Simulation summary

ordered MoSe<sub>1.75</sub>S<sub>0.25</sub> (R3m), two-dimensional (2D) nanosheet, 2 layers | HSE06@PBE | computed energy band gap: 1.66 eV
HfScZr2Cu4Si8 (I4mm) | DFT-PBEsol | volume: 15.1 A^3/atom
titanium(IV) oxide (P3<sub>2</sub>21), (10-11)-oriented surface, 7.8 Å film | DFT-HSE06 | EA: 3.90 eV [expt.: TiO2 (phase not stated): electron affinity 4.1 eV (from conduction band minimum versus vacuum)]
SbGaSe2Te (Cm), sheet, 1 layer | r²SCAN+D3(BJ) | density of states N(E) averaged over approximately E<sub>F</sub> ± 0.2 eV: 0.088 states/eV per atom
ordered BiSbSe<sub>0.5</sub>Te<sub>2.5</sub> (Pm), two-dimensional (2D) nanosheet, 1 layer | DFT-HSE06 | computed energy band gap: 1.12 eV
CsK3Cl4 (R-3m), (11-20) surface, 11.6 Å film | DFT-PBE | specific surface energy: 0.22 J/m2
2H-SSeW, two-dimensional (2D) nanosheet, 4 layers | revTPSS (remark: doubtful: the smearing may have much effect on the result) | EA: 3.38 eV
ordered GeS<sub>0.5</sub>Se<sub>0.5</sub> (Pmc2<sub>1</sub>), two-dimensional (2D) nanosheet, 4 layers | HSE06@PBE | computed energy band gap: 1.48 eV [expt.: bulk GeS0.5Se0.5 (alloy, Pnma): band gap 1.28 eV (optical absorption)]